Computed values

formula, symmetry, case, functional, remark, result, measured
RuSi4P4, P1, -, DFT-HSE06, -, theoretical least direct gap 2.43 eV; theoretical band gap with spin-orbit coupling 2.21 eV, "optical gap 1.9 eV (at an unstated temperature, by diffuse reflectance)"
Dy(SO4)F, Pnma, -, DFT-HSE06, 4f levels left out, theoretical band gap 8.17 eV, -
orthorhombic YSi3N5, "P212121, no. 19", -, DFT-r2SCAN, -, shear modulus 104 GPa; Young's modulus 258 GPa; Poisson ratio 0.25; density 3.97 g/cm³; hydrostatic bulk modulus 167 GPa; universal anisotropy index 0.11, -
orthorhombic LaRuGa, "Pnma, no. 62", 99Ru Mössbauer spectrum, DFT-r2SCAN, -, isomer shift against Ru metal (Ru) -0.17 mm/s; quadrupole coupling (Ru) -0.57 mm/s; field gradient Vzz (Ru) -7.42 ×10²¹ V/m²; field gradient's asymmetry (Ru) 0.35, -
cubic Cs2CuScCl6, "Fm-3m, no. 225", -, r2SCAN+rVV10, -, mean Bader charge (Cs) 0.87 e; mean Bader charge (Cu) 0.75 e; mean Bader charge (Sc) 1.99 e; mean Bader charge (Cl) -0.74 e, -
orthorhombic ScNbC, "Pmmn, no. 59", -, DFT-r2SCAN, -, plasma frequency 3.18 eV; rms Fermi velocity 4.56 ×10⁵ m/s; resistivity times mean free path 23.6 ×10⁻¹⁶ Ω m²; lowest plasma frequency 1.65 eV; highest plasma frequency 4.28 eV; resistivity times mean free path along best axis 12.5 ×10⁻¹⁶ Ω m², -
tetragonal CaIr2Sb2, "P4/nmm, no. 129", -, DFT-r2SCAN, -, reflectance (450 nm) 37 %; reflectance (550 nm) 46 %; reflectance (633 nm) 56 %; reflectance (650 nm) 56 %, -
tetragonal LaHfIr, "P4/nmm, no. 129", -, DFT-r2SCAN, -, volume 24.5 Å³/atom, -
tetragonal Rb5PdO2I, "P4/mmm, no. 123", -, r2SCAN+rVV10 shifted to the HSE06 gap, -, refractive index at long wavelengths 1.90; electronic permittivity 3.59; refractive index at 589 nm 2.05; birefringence at long wavelengths 0.046; birefringence at 589 nm 0.290; onset of direct absorption at 1 per μm 1.66 eV, -
rhombohedral TaSe2, "R-3m, no. 166", -, r2SCAN+rVV10, -, colour CIELAB (L*) 66; colour CIELAB (a*) 11; colour CIELAB (b*) 24; colour CIELAB (C*) 27, -
DyPd2Si, Pnma, -, DFT-r2SCAN, -, elastic constant (C44) 44.8 GPa; elastic constant (C55) 65.1 GPa; elastic constant (C66) 52.8 GPa, -
hexagonal Sc2ZrB6, "P6/mmm, no. 191", -, DFT-r2SCAN, -, resistivity times mean free path along worst axis 19.0 ×10⁻¹⁶ Ω m², -
hexagonal Sc8Te, "P-62m, no. 189", -, DFT-r2SCAN, -, field gradient Vzz (Te) -17.2 ×10²¹ V/m²; field gradient's asymmetry (Te) 0.00, -
Sc4Bi2SbAs, P2/m, -, r2SCAN+rVV10, -, unscreened plasma energy of free electrons 2.54 eV; least unscreened plasma energy over polarisations 2.40 eV; lowest plasmon 15.81 eV; sunlight absorbed by an opaque piece 55 %; daylight through a 10 nm film 30 %; width of hyperbolic range 0.00 eV, -
orthorhombic Pb3O2I2, "Pnma, no. 62", -, r2SCAN+rVV10, -, energy of formation -1.10 eV/atom, -
monoclinic K4AmO4, "C2/m, no. 12", -, DFT-r2SCAN, -, hole mass (along b) 0.42 m_e; hole mass (at 3° from a) 29 m_e, -
monoclinic Bi2OF4, "C2/c, no. 15", -, DFT-r2SCAN, -, shear modulus 28.8 GPa; Young's modulus 73.4 GPa; Poisson ratio 0.27; density 8.61 g/cm³; hydrostatic bulk modulus 52.7 GPa; universal anisotropy index 0.48, -
monoclinic SiTeI, "C2/m, no. 12", -, r2SCAN+rVV10 shifted to the HSE06 gap, -, refractive index at 589 nm (along c) 2.55; refractive index at 589 nm (along b) 3.01; refractive index at 589 nm (perpendicular to the bc plane) 3.03, -
C4H5N2SCl, Cmcm, -, r2SCAN+rVV10, -, theoretical least direct gap slope with log volume 2.15 eV; hydrostatic bulk modulus 13.7 GPa, -
orthorhombic Ta3Br7, "Cmce, no. 64", -, r2SCAN+rVV10, -, bulk modulus 21 GPa, -
orthorhombic Sr2Pd3Sb3, "Immm, no. 71", -, r2SCAN+rVV10, -, plasma frequency 3.30 eV; rms Fermi velocity 5.80 ×10⁵ m/s; resistivity times mean free path 29.1 ×10⁻¹⁶ Ω m²; lowest plasma frequency 2.78 eV; highest plasma frequency 3.62 eV; resistivity times mean free path along best axis 24.1 ×10⁻¹⁶ Ω m², -
cubic K4UNb3O12, "Im-3m, no. 229", -, r2SCAN+U, -, nearest neighbours (Nb–O) 1.95 Å; nearest neighbours (U–O) 2.12 Å; nearest neighbours (K–O) 2.88 Å, -
monoclinic Mn5Si2O10, "P21/c, no. 14", -, r2SCAN+U, -, theoretical band gap 1.61 eV, -
Rb2Bi(ClO4)5, P-1, -, r2SCAN shifted to the HSE06 gap, -, onset of direct absorption at 1 per μm 6.13 eV; theoretical onset above band gap 0.05 eV; onset of direct absorption at 10 per μm 6.40 eV; direct absorption at 589 nm 0.00 per μm; efficiency of an ideal solar cell 0.5 μm thick by direct absorption 0.0 %, -